Calculated properties

* triclinic XeF2N2O4 (P-1): HSE06 hybrid DFT calculated VBM–CBM gap 3.91 eV
* trigonal GdCa2O3 (P-3m1): HSE06 hybrid DFT calculated VBM–CBM gap 0.00 eV
* CuAu-ordered silver indium diselenide: HSE06 hybrid DFT calculated VBM–CBM gap 0.73 eV; vs experimental value: AgInSe2 (I-42d): band gap = 1.24 eV (single crystal, 80 K, optical absorption edge)
* Cu3SbTe4 (I-42m): HSE06 hybrid DFT calculated VBM–CBM gap 0.00 eV
* ZnIn2GeAs4 (I-42m): r2SCAN+rVV10 calculated VBM–CBM gap 0.28 eV
* monoclinic HgAg2SiSe2S2 (C2): HSE06 hybrid DFT calculated VBM–CBM gap 1.27 eV
* NbV3O8 (Amm2): HSE06 hybrid DFT calculated VBM–CBM gap 1.97 eV
* triclinic In2ZnSeS3 (P1): HSE06 hybrid DFT calculated VBM–CBM gap 2.35 eV
* monoclinic V4Sr4O11 (C2): HSE06 hybrid DFT calculated VBM–CBM gap 2.64 eV
* tetragonal Cd2HgMgSe4 (I-42m): G0W0 with spin-orbit coupling calculated VBM–CBM gap 1.77 eV
* KScGe2O6 (C2/c): DD-r2SCANH with spin-orbit coupling calculated VBM–CBM gap 7.28 eV
* monoclinic BiP5 (P21/m): HSE06 hybrid DFT calculated VBM–CBM gap 0.00 eV